First-principles data

- AlScGaN3 (space group I4mm), (110)-oriented surface, 8.6 Å thick film: vdW-DF ionization energy 4.11 eV
- beta-Sn, (110)-oriented surface, 4.2 Å thick film: DFT (PBE) surface energy 0.42 J m⁻² [observed: Sn (I41/amd): mean surface energy = 0.685 J/m² (solid-vapour, at the melting point)]
- alpha-NaH2N (space group Fddd): r2SCAN meta-GGA unit cell dimension a 7.794 Å, lattice parameter b 9.001 Å, lattice constant c 10.13 Å [observed: a = 8.949, b = 10.456, c = 8.061 Å (on the paper's own axes)]
- BiSbSeTe2 (space group Pm), sheet, 2 layers: DFT-LDA (remark: doubtful) ionization energy 5.05 eV
- InGa2AlP4 (space group R3m), neutral aluminum interstitial (Al_i), 32-atom cell, chemical potentials of the pure elements: DFT (PBEsol) (remark: doubtful) ΔEf 2.76 eV
- fcc Sr, (001)-oriented surface, 18.0 Å thick film: RPBE (remark: doubtful: it includes the strain energy of another functional's geometry) surface energy 0.29 J m⁻²
- Ta2TiC3 (space group Immm), (001)-oriented surface, 4.7 Å thick film: MACE-MPA-0 (machine-learned potential) surface energy 3.31 J m⁻²
- niccolite (NiAs): r2SCAN meta-GGA heat of formation -0.31 eV/atom [observed: formation enthalpy = -72 kJ/mol (hexagonal, 298 K)]
- Ni2GeSi (space group Pmc21), (010)-oriented surface, 17.2 Å thick film: revPBE (remark: doubtful: it includes the strain energy of another functional's geometry) surface energy 1.89 J m⁻²
- ZrO2 (space group P42/nmc), (100) surface, 5.4 Å film: revPBE electron affinity χ 2.14 eV [observed: ZrO2 (phase not stated): electron affinity = 2.5 eV]
- HfSnSi2O8 (space group I-4m2): LAK average electron effective mass 0.45 m_0
- MoSiC2 (space group P3m1), (11-20)-oriented surface, 4.6 Å thick film: r2SCAN meta-GGA work function 4.62 eV
- SnGe3O8 (space group C2): DFT (PBEsol) heat of formation -1.58 eV/atom
- TiCoSi4 (space group Amm2), (010)-oriented surface, 3.5 Å thick film: DFT (PBEsol) work function 4.67 eV
- Ta2WSi6 (space group C222): DFT (PBE) D(E) averaged from about 0.2 eV below to about 0.2 eV above EF 0.284 states/eV per atom
- LaIr2 (space group Fd-3m): DFT (PBE) unit cell dimension a 7.736 Å [observed: a = 7.694 Å (single crystal, single-crystal X-ray diffraction)]
- Al2PAs (space group R3m): revPBE average high-frequency dielectric constant 8.575
- In2Ga2PSb3 (space group Cm): DFT (PBE) (remark: doubtful: it includes the strain energy of another functional's geometry) formation energy referenced to the Cm phases of In4PSb3 and Ga4PSb3 22.57 meV/atom
- InGaN2 (space group P3m1), (11-20)-oriented surface, 10.1 Å thick film: PBE+D4 computed band gap 0.76 eV [observed: In0.5Ga0.5N (alloy, wurtzite, P63mc): band gap = 1.75 eV (film, 295 K, optical absorption)]
- rock-salt GdSb: DFT (PBEsol) unit cell dimension a 6.171 Å [observed: a = 6.219 Å (rocksalt)]
- MoWSe4 (space group P-6m2): r²SCAN+rVV10 computed largest energy gap near the Fermi level 0.873 eV, computed ε(lowest unoccupied) − ε(highest occupied) 0.873 eV [observed: Mo0.5W0.5Se2 (monolayer, P63/mmc): optical gap = 1.65 eV (monolayer, 12 K, photoluminescence)]
- CuTaS3 (space group Pnma), (001)-oriented surface, 17.5 Å thick film: HSE06 hybrid DFT computed minimum direct band gap 1.213 eV [observed: bulk CuTaS3 (Pnma): band gap = 1.24 eV (photoluminescence)]
- ThSbTe (space group P4/nmm), neutral thorium vacancy (VTh), 24-atom cell, chemical potentials of the pure elements: DFT (PBEsol) ΔEf 1.91 eV
- zinc-blende ZnO, neutral zinc vacancy (VZn), supercell of 32 atoms: DFT-LDA (remark: doubtful: the moment doesn't fit the electron count, so bands are partly filled on this k-mesh) total spin magnetic moment of the cell 1.725 μ_B, maximum site-projected spin moment 0.245 μ_B